r2SCAN run on manganese rhodium tungsten oxide MnRh2WO8 [P2/m] finished: E_form = -1.63 eV/atom
BLYP run on Zr-Ti-Ga-Bi compound Zr3Ti3GaBi2 [P-62m] finished: electronic density of states near the Fermi level (within about 0.2 eV) = 0.338 states/eV per atom
PBEsol run on CoCu5Pd3 [Imm2], at 5 GPa finished: maximum distance from Pd to its first-shell neighbors = 2.666 angstrom, volume change = -2.568 %
PET-OMat-S (machine-learned potential) run on V5Cr3 [P4/mmm], +1% uniaxial strain along [110] finished: volume per atom = 12.7 Å³/atom
HSE06 run on thortveitite-type Ge2O7Sc2 finished: calculated direct band gap = 6.323 eV
HSEsol run on zirconium nickel silicide Zr2Ni12Si7 [P-3], -2.4% biaxial strain in the (11-20) plane finished: calculated E_gap = 0.00 eV
r2SCAN run on hafnium molybdenum carbide Hf5MoC6 [C2/m] finished: density = 12.22 g/cm3, average nearest-neighbor distance ⟨dNN⟩ = 2.270 angstrom, cell length a = 5.606 angstrom, b-axis length = 9.713 angstrom, lattice parameter c = 5.611 angstrom, β angle of the conventional unit cell = 109.4 deg
LDA run on barium palladium arsenide BaPd2As2 [C2/m], at 3 GPa (remark: doubtful: it includes the strain energy of another functional's geometry) finished: ΔH relative to I4/mmm = -27.45 meV per atom
PBEsol run on calcium tin fluoride Ca3SnF2 [Cmcm], at 1.5 GPa finished: volume per atom = 21.7 Å³/atom
PBEsol run on Cd-Cu compound Cd5Cu [P4/mmm] finished: volume per atom = 19.1 Å³/atom
PET-OMAD-S (machine-learned potential) run on Bi [Pnma] (remark: doubtful) finished: volume per atom = 33.3 Å³/atom; vs observed: Bi (R-3m): volume 35.39 Å³/atom (diffraction)
PBEsol run on rock-salt PSn [Fm-3m] finished: density = 5.928 g/cm3, average nearest-neighbor distance ⟨dNN⟩ = 2.757 angstrom, cell length a = 5.515 angstrom, average nearest-neighbor distance at the 6-coordinate Sn site = 2.757 angstrom; vs observed: density 5.86 g/cm³ (NaCl type, high-pressure phase quenched to ambient, powder X-ray diffraction), a = 5.536 Å (NaCl type, high-pressure phase quenched to ambient, powder X-ray diffraction)
PET-OMAD-S (machine-learned potential) run on Mg-Ru-Al compound Mg2RuAl [P63/mmc] finished: c44 = 43.17 GPa, ν_VRH = 0.306, longitudinal sound velocity vl (polycrystalline) = 5.734 km s⁻¹, transverse elastic wave velocity in the polycrystal = 3.033 km s⁻¹, Debye temperature ΘD from the average sound velocity = 390.1 K
PBEsol+SOC run on diaboleite (Cl2CuH4O4Pb2) finished: largest atomic spin magnetic moment = 0.603 Bohr magnetons, largest single-atom μ_orb (magnitude) = 0.123 Bohr magnetons
LAK run on Ag4Ge2S4SeTe [Cm], +2% biaxial strain in the (001) plane, other dimensions held finished: calculated direct band gap = 1.026 eV
HSE06 run on Ti-Ni compound TiNi5 [Cmmm] finished: E_form = -0.17 eV/atom
PBEsol+DMFT run on Co5Ir [P4/mmm] finished: long-time d-shell moment in the paramagnet (maximum over sites) = 0.845 Bohr magnetons, highest instantaneous on-site magnetic moment of the d electrons = 1.635 Bohr magnetons, quasiparticle mass renormalization = 2.145
r2SCAN run on lanthanum titanium aluminum oxide LaTiAl2O6 [P4/mmm], on the lattice of LaYAl2O6 finished: electronic density of states near the Fermi level (within about 0.2 eV) = 0.137 states/eV per atom, spin polarization near the Fermi level = 100 %, largest atomic spin magnetic moment = 1.046 Bohr magnetons
PBEsol run on yttrium scandium gallium nitride Y2ScGaN4 [Cmmm], on the lattice of Y2ScInN4 finished: average nearest-neighbor distance ⟨dNN⟩ = 2.269 angstrom, average nearest-neighbor distance at the 6-coordinate Ga site = 2.373 angstrom
r2SCAN run on Mo-Cr compound Mo8Cr [I4/mmm] finished: calculated E_gap = 0.00 eV
PET-OMat-S (machine-learned potential) run on sodium lithium cobalt sulfide NaLiCoS2 [Cm] finished: E_form = -0.81 eV/atom
r2SCAN run on calcium nickel silicide CaNiSi2 [P63/mmc], -1% uniaxial strain along [0001] finished: strain averaged over the two transverse directions = 0.118 %
PBEsol run on cobalt nickel oxide CoNi5O8 [F-43m], +1% biaxial strain in the (111) plane (remark: doubtful) finished: electronic density of states near the Fermi level (within about 0.4 eV) = 0.478 states/eV per atom, spin polarization near the Fermi level = -77.26 %, largest atomic spin magnetic moment = 2.252 Bohr magnetons, strain energy Es = 1.629 meV per atom, average of the two in-plane principal stresses (tension taken as positive) = 3.022 GPa
MACE-MPA-0 (machine-learned potential) run on Zr-V-Mo-Ir compound Zr4VMo5Ir2 [Amm2], +2.4% shear strain between [100] and [001] finished: strain energy Es = 1.828 meV per atom, shear stress = 1.380 GPa